First-principles data

| Formula | Symmetry | Method | Remark | Formation enthalpy [eV/atom] | experiment |
|---|---|---|---|---|---|
| MnTe | P63/mmc | HSE06 | not the ground state; doubtful: it includes the strain energy of another functional's geometry | -0.35 | formation enthalpy = -109 kJ/mol, or -0.563 eV per atom (at 298 K, from electromotive forces at 300–450 K) |
| TiRuCoGa | F4̄3m, No. 216 | RPA@r2SCAN | - | -0.61 | - |